First-principles data

## Bi2 Se1 Te2, two-dimensional (2D) nanosheet, 180°-twisted bilayer, Te-on-Te stacking
r2SCAN+D3(BJ) results
interlayer binding energy of the bilayer: 0.307 J/m^2

## As1 Ga1 In1 N1 (space group Pmm2)
DFT (PBE) results
average volume per atom: 19.5 Å³/atom

## Nb1 Re1 W1 (space group Cmme), 2/2 superlattice
DFT (r2SCAN) results
formation energy per atom: -0.09 eV per atom

## Ge2 Ni1 Pd1 (space group Pmc21)
DFT (r2SCAN) results
remark: doubtful: it includes the strain energy of another functional's geometry
formation energy per atom: -0.34 eV per atom

## ordered InP0.5As0.5 (space group P-4m2)
GFN1-xTB (tight binding) results
average volume per atom: 27.2 Å³/atom

## Te2 V1, two-dimensional (2D) nanosheet, two stacked monolayers, same orientation, tellurium above deeper-lying tellurium
PW91 results
magnetic moment per atom: 0.29 Bohr magnetons per atom

## Al2 Nb1 Ru4 Ti1 (space group P4/mmm), 1/1 superlattice
SevenNet-0 (machine-learned potential) results
formation energy per atom: -0.71 eV per atom

## ordered In0.5Ga0.5Se, two-dimensional (2D) nanosheet, double layer, 180° relative rotation, Se facing a hollow of the other layer
PBE+D3(BJ) results
remark: doubtful
electron affinity: 4.74 eV

## Ag1 Cu1 Ni1 Sn1 (space group Pm)
PET-OMat-S (machine-learned potential) results
average volume per atom: 15.5 Å³/atom

## C, two-dimensional (2D) nanosheet, 2L, parallel orientation, C eclipsing C
rev-vdW-DF2 results
interlayer binding energy of the bilayer: 0.264 J/m^2

## Cd1 O4 S1 (space group Cmcm)
rSCAN results
remark: doubtful: it includes the strain energy of another functional's geometry
formation energy per atom: -1.52 eV per atom
experiment: Cd1 O4 S1 (Pmn21): formation enthalpy = -933.2 kJ/mol (powder, standard thermochemical table)

## Al1 B2 In1 N4 (space group P3m1), 1/1 superlattice
MACE-MPA-0 (machine-learned potential) results
average volume per atom: 9.4 Å³/atom

## In2 Te3, two-dimensional (2D) nanosheet, 180°-twisted bilayer, Te-on-Te stacking
DFT-LDA results
electron work function: 5.51 eV

## Ni1 Tc1 (space group P4/mmm), 3/3 superlattice
DFT (PBE) results
mean density of states in a window of roughly ±0.4 eV centred on E_F: 1.312 states/eV per atom
direction-averaged Drude plasma frequency: 5.636 eV
bare in-plane plasma frequency ω_p,ab: 6.296 eV
intraband plasma frequency ω_p (E ∥ c): 4.004 eV
product of resistivity and electron mean free path, averaged over directions: 6.176 10⁻¹⁶ Ω m²
(ρλ)_ab: 4.791 10⁻¹⁶ Ω m²

## Se2 Sn1 Zn1 (space group Pm)
DFT (PBE) results
remark: doubtful: it includes the strain energy of another functional's geometry
formation energy per atom: -0.44 eV per atom

## InGaSb2 (space group P-4m2), 2 + 2 superlattice
PET-OMat-S (machine-learned potential) results
arithmetic mean of the Voigt and Reuss shear moduli: 21.75 GPa
Hill Young's modulus E_H: 55.08 GPa
VRH Poisson's ratio: 0.266
empirical Vickers hardness estimate: 3.284 GPa
speed of sound (longitudinal, polycrystalline): 3.571 km/s
aggregate shear-wave velocity V_S: 2.016 km/s

## Ir1 Mo2 Nb2 Pt1 W2 (space group P1), 2/2 superlattice
DFT (r2SCAN) results
calculated energy gap: 0.00 eV

## Ba1 Cu1 O2 Sr1 Te1 (space group P4/mmm), 2/2 superlattice
DFT (PBE) results
remark: doubtful
mean density of states in a window of roughly ±0.4 eV centred on E_F: 0.278 states/eV per atom

## C1 N1 Ta2 (space group P-6m2), 3/3 superlattice
DFT (PBE) results
mean density of states in a window of roughly ±0.4 eV centred on E_F: 0.483 states/eV per atom

## C1 Ta1 (space group P-62m)
DFT (r2SCAN) results
average volume per atom: 12.2 Å³/atom
experiment: C1 Ta1 (Fm-3m): volume = 11.04 Å³/atom (diffraction)

## C2 N2 Nb2 Ta1 V1 (space group Pm), 2/2 superlattice
DFT (PBEsol) results
crystallographic density D_x: 9.356 g/cc
mean nearest-neighbor separation: 2.174 Å
lattice parameter a: 5.872 Å
cell length b: 2.804 Å
c: 10.13 Å
∠(a, c) of the conventional cell: 90.14 degrees

## Mg2TlInH6 (space group P4/mmm), 1 + 1 superlattice
MACE-MPA-0 (machine-learned potential) results
average volume per atom: 12.7 Å³/atom

## ZrSnS4 (space group Cmmm)
DFT (PBE) results
remark: doubtful: it includes the strain energy of another functional's geometry
formation energy per atom: -0.81 eV per atom

## orthorhombic NiGe
DFT (PBEsol) results
mean density of states in a window of roughly ±0.4 eV centred on E_F: 0.322 states/eV per atom